{"compound": "NbMo3Se8", "space_group": "P-6m2", "method": "r2SCAN+D3(BJ)", "heat of formation [eV atom⁻¹]": -0.8}
{"compound": "InAl2N3", "space_group": "No. 9", "system": "fixed GaAl2N3 cell", "method": "WC", "calculated minimum direct band gap [eV]": 2.876}
{"compound": "CsVTeSe2", "space_group": "No. 2", "method": "LDA", "heat of formation [eV atom⁻¹]": -0.7}
{"compound": "KCaCO3F", "space_group": "No. 187", "method": "rSCAN", "calculated minimum direct band gap [eV]": 4.819}
{"compound": "Sn5SSe2Te2", "space_group": "R3m", "method": "PET-OMat-S (machine-learned potential)", "remark": "without LO-TO splitting", "highest Γ-point phonon frequency [cm-1]": 195}
{"compound": "ordered Sn0.25Si0.75", "space_group": "No. 10", "method": "r2SCAN", "mass density [g/cm3]": 3.588, "average distance from each atom to its closest neighbor [Å]": 2.413, "lattice parameter a [Å]": 7.009, "lattice parameter b [Å]": 4.046, "lattice constant c [Å]": 7.039, "angle between the a and c axes of the conventional cell [deg]": 109.7}
{"compound": "AlHfBi", "space_group": "No. 129", "system": "fixed MgHfBi cell", "method": "HSE06", "average DOS within approximately ±0.2 eV of the Fermi level [states/eV per atom]": 0.310}
{"compound": "chalcopyrite MgSiAs2", "space_group": "I-42d", "system": "+3.6% shear strain between [001] and [100]", "observed": "unstrained MgSiAs2 (I-42d): optical gap 1.83 eV (at an unstated temperature)", "method": "LDA", "calculated minimum direct band gap [eV]": 1.116}
{"compound": "wurtzite CdS", "system": "-1.5% strain along [1-100], no Poisson relaxation", "observed": "unstrained CdS (P63mc): band gap 2.45 eV (298 K)", "method": "vdW-DF3-opt2", "calculated band gap Eg [eV]": 1.0}
{"compound": "Nb2WAl3", "space_group": "R-3m", "method": "PBEsol", "elastic stiffness coefficient c33 [GPa]": 318.1, "elastic stiffness coefficient c44 [GPa]": 112.2, "polarization-averaged intraband plasma energy [eV]": 3.787, "in-plane Drude plasma frequency [eV]": 3.505, "Drude plasma energy ħω_p along the c axis [eV]": 4.294, "direction-averaged ρλ [10⁻¹⁶ Ω m²]": 14.04}
{"compound": "Rh2PdSn", "space_group": "No. 139", "method": "optB88-vdW", "average DOS within approximately ±0.2 eV of the Fermi level [states/eV per atom]": 1.310, "average band velocity magnitude at EF [10⁵ m/s]": 2.578}
{"compound": "Al5N2As3", "space_group": "Imm2", "system": "on the lattice of Ga5N2As3", "method": "rev-vdW-DF2", "calculated band gap Eg [eV]": 0.0}
{"compound": "SrZnInSi2", "space_group": "No. 44", "method": "r2SCAN", "V/N [Å³ per atom]": 22}
{"compound": "Pt7In", "space_group": "No. 225", "method": "revTPSS", "remark": "doubtful", "average DOS within approximately ±0.2 eV of the Fermi level [states/eV per atom]": 1.077}
{"compound": "SiO2", "space_group": "C2", "system": "-1.5% uniaxial strain along [100]", "observed": "unstrained SiO2 (phase not stated): electronic permittivity 2.37; unstrained SiO2 (quartz, P3121): refractive index 1.544 (at 589 nm, birefringent)", "method": "PBEsol", "frequency of the lowest Γ-point optical mode (negative values denote imaginary frequencies) [cm-1]": 44.44, "relative permittivity εr (electronic contribution, averaged over directions)": 2.063, "long-wavelength index of refraction (isotropic average)": 1.436}
{"compound": "Ca2ZnIn3", "space_group": "No. 8", "method": "PBEsol", "lattice parameter a [Å]": 11.11, "lattice parameter b [Å]": 4.777, "lattice constant c [Å]": 7.532, "mass density [g/cm3]": 5.497, "average distance from each atom to its closest neighbor [Å]": 2.912, "angle between the a and c axes of the conventional cell [deg]": 132.2}
{"compound": "ordered Mg0.5Cd0.5Se0.25Te0.75", "space_group": "No. 42", "method": "r2SCAN", "V/N [Å³ per atom]": 33}
{"compound": "GaAl6BN8", "space_group": "No. 216", "system": "P = 3 GPa", "method": "HSE06+BSE", "refractive index at 589 nm including excitonic effects": 2.224}
{"compound": "ordered Ca2NCl0.5I0.5", "space_group": "No. 166", "system": "+2.4% biaxial strain parallel to (11-20), zero out-of-plane strain", "method": "r2SCAN", "frequency of the lowest Γ-point optical mode (negative values denote imaginary frequencies) [cm-1]": 56.06}
{"compound": "Al3PAsSb", "space_group": "C222", "method": "B3PW91", "calculated band gap Eg [eV]": 2.0}
{"compound": "NbV2N", "space_group": "No. 12", "method": "r2SCAN", "heat of formation [eV atom⁻¹]": -0.8}
{"compound": "TaTiN2", "space_group": "Pmc21", "method": "PET-OMAD-S (machine-learned potential)", "heat of formation [eV atom⁻¹]": -1.2}
{"compound": "Hf2SiP3", "space_group": "No. 115", "method": "PBEsol", "average DOS within approximately ±0.2 eV of the Fermi level [states/eV per atom]": 0.257, "polarization-averaged intraband plasma energy [eV]": 4.025, "in-plane Drude plasma frequency [eV]": 4.735, "Drude plasma energy ħω_p along the c axis [eV]": 1.936, "direction-averaged ρλ [10⁻¹⁶ Ω m²]": 21.29, "(ρλ)_ab [10⁻¹⁶ Ω m²]": 15.72}
{"compound": "YPd2Al3", "space_group": "No. 191", "method": "r2SCAN", "lattice parameter a [Å]": 5.361, "lattice constant c [Å]": 4.205, "mass density [g/cm3]": 6.072, "average distance from each atom to its closest neighbor [Å]": 2.691, "shortest Al nearest-neighbour distance [Å]": 2.611, "longest center-to-vertex distance in the Al coordination polyhedron [Å]": 2.681}
{"compound": "Ga4AlN4Sb", "space_group": "No. 160", "method": "HSE12s", "V/N [Å³ per atom]": 14}
{"compound": "ordered Ga0.75Al0.25P0.25As0.75", "space_group": "No. 160", "system": "P = 2 GPa", "method": "r2SCAN", "calculated minimum direct band gap [eV]": 1.601}
{"compound": "NaLiClI", "space_group": "Cc", "method": "r2SCAN", "V/N [Å³ per atom]": 30}
{"compound": "SrY2F8", "space_group": "C2/m", "system": "-0.5% uniaxial strain along [001]", "method": "r2SCAN", "V/N [Å³ per atom]": 13}
{"compound": "Ti2WCu", "space_group": "P4/mmm", "method": "r2SCAN+rVV10", "V/N [Å³ per atom]": 15}
{"compound": "wolframite-type GaTaO4", "space_group": "No. 13", "system": "[100] axis strained uniaxially by +1%", "method": "r2SCAN", "longest center-to-vertex distance in the Ga coordination polyhedron [Å]": 2.046, "strain averaged over the two transverse directions [%]": -0.356}
{"compound": "SrAg2GeS2Se2", "space_group": "No. 5", "method": "r2SCAN", "heat of formation [eV atom⁻¹]": -0.8}
{"compound": "CaRh4P3", "space_group": "No. 123", "method": "PBEsol", "compression modulus [GPa]": 178}